Within PET-MAD-S 1.6 (machine-learned potential), AcKSe2 (space group R-3m, no. 166) (-1% biaxial strain in the (0001) plane) is found to have a volume of 33.5 Å^3/atom.

As2Ca2Cd (space group Cmc21, no. 36) was studied in LDA, where its volume equals 23.7 Å^3/atom. Measurements on As2Ca2Cd (Cmc21) find a volume of 25.44 Å³/atom (296 K, diffraction).